Computed values

## alpha-GaTe
DFT-PBEsol results
volume per atom: 29.9 A^3/atom
experimental value: volume 29.94 Å³/atom (diffraction)

## HfGeO4 (space group I41/a)
rVV10 results
isotropic shear modulus: 93.4 GPa
polycrystalline Young's modulus E: 245 GPa
ν_iso: 0.310
C11: 396 GPa
C12: 163 GPa
C13: 131 GPa

## Ta2MgBa3O9 (space group P-3m1)
LAK results
unit cell dimension a: 5.822 Å
c-axis lattice parameter: 7.154 Å
experimental value: a = 5.774, c = 7.094 Å (1:2 ordered hexagonal perovskite)

## Th3Si2 (space group P4/mbm)
r2SCAN-L results
total magnetic moment per atom: 0.00 μB/atom

## GaFeCo2 (space group Fm-3m)
DFT-PBEsol results
formation enthalpy: -0.23 eV per atom
experimental value: formation enthalpy -103.2 kJ/mol (powder, 298 K, high-temperature direct synthesis calorimetry)

## Ga3Co (space group P42/mnm)
DFT-PBEsol results
formation enthalpy: -0.30 eV per atom
experimental value: formation enthalpy -0.3047 eV/atom (powder, 298 K, direct synthesis calorimetry)

## cotunnite-type PbBr2
vdW-DF-cx results
formation enthalpy: -0.91 eV per atom
experimental value: formation enthalpy -278.7 kJ/mol (standard enthalpy quoted from a thermochemical table)

## ZnAs (space group Pbca)
B3LYP results
calculated band gap: 1.15 eV
experimental value: band gap 0.9 eV (diffuse reflectance)

## barite-type PbSO4
r2SCAN0 results
remark: of the electrons alone, at long wavelengths
refractive index: 1.81
refractive index anisotropy (Δn): 0.0177
experimental value: refractive index 1.8823 (anglesite, at 589 nm, anisotropic crystal), size of the birefringence 0.017 (anglesite, at 589 nm, gamma minus alpha)

## SrGe2 (space group P-3m1)
DFT-r2SCAN results
cohesion energy: 3.76 eV per atom

## D03 Fe3Si
PBE0 results
isotropic shear modulus: 83.9 GPa
polycrystalline Young's modulus E: 205 GPa
ν_iso: 0.223
experimental value: shear modulus 88 GPa (experimental value quoted from Rausch and Kayser), Young's modulus 203.07 GPa

## RhAs3 (space group Im-3)
LAK results
formation enthalpy: -0.43 eV per atom